Simulation summary

compound	space group	case	theory	remark	result	experimental value
In1 N8 Sc1 Y6	C2/m	+1.8% shear strain between [001] and [010]	GGA-PBE	-	total energy per atom referenced to zero strain 1.578 meV/atom; stress in shear 1.990 GPa	-
Ge2 Nb1 Ti1	Pmm2	-	GGA-PBE	-	atomic volume 16.7 Å3/atom	-
Nb1 O6 Sr2 Ti1	I4/m	+2% uniaxial strain along [100], other dimensions held	r2SCAN meta-GGA	-	electronic density of states near the Fermi level (within about 0.2 eV) 0.223 states/eV per atom; total energy per atom referenced to zero strain 4.232 meV/atom; tension-positive uniaxial stress 5.733 GPa	-
Ir	-	-	CHGNet 0.3.0 (machine-learned potential)	-	isotropic shear modulus μ (Hill approximation) 76.32 GPa; Hill-averaged Young's modulus 213.5 GPa; elastic stiffness constant C11 432.4 GPa; elastic stiffness constant C12 309.7 GPa; elastic stiffness constant C44 88.32 GPa; Poisson's ratio (Hill) 0.399	shear modulus 209 GPa (polycrystal, 298 K), Young's modulus 538 GPa (fcc), C11 580 GPa (single crystal, 300 K), C12 242 GPa (single crystal, 300 K), C44 270 GPa (0 K), Poisson's ratio 0.26
Co1 Fe2 Pt1	R3m	-	WC	-	electronic density of states near the Fermi level (within about 0.2 eV) 0.897 states/eV per atom; average Fermi velocity 3.084 10⁵ m/s; spin polarisation near the Fermi level -59.17 %; maximum local spin moment 2.813 μB	-
S8 Sn3 V1	-	ultrathin sheet, +0.75% biaxial strain in its plane	GGA-PBEsol	-	mean nearest-neighbour distance 2.465 Å; thickness excluding van der Waals radii 2.963 Å; min. Sn–1NN distance 2.559 Å; maximum first-shell bond length around tin 2.575 Å	-
Al1 As2 Ga1	R3m	-0.8% biaxial strain in the (0001) plane	GGA-PBEsol	-	lowest optical phonon frequency at Γ (imaginary shown as negative) 51.80 cm-1	-
F3 K1 Mn1	P4/mmm	-	HSEsol	-	calculated electronic band gap 3.81 eV	-
Cl2 Ni1 O2 Sn1	-	ultrathin sheet, +1.5% uniaxial strain along a shortest lattice vector, other dimensions held	rSCAN	doubtful	CBM depth below vacuum 4.32 eV	-
TaNbC	P3m1	+4.5% biaxial strain in the (10-10) plane, other dimensions held	RPBE	doubtful: the k-mesh, or the interpolation on it, may be too coarse	electronic density of states near the Fermi level (within about 0.2 eV) 0.271 states/eV per atom	-
Ni1 O4 Sb1 Tl1	R-3	-	PBE+U	-	atomic volume 17.4 Å3/atom	-
Al1 O6 Sc3	R3	+3% uniaxial strain along [0001], other dimensions held	PET-MAD-S 1.6 (machine-learned potential)	-	total energy per atom referenced to zero strain 8.462 meV/atom; tension-positive uniaxial stress 8.232 GPa	-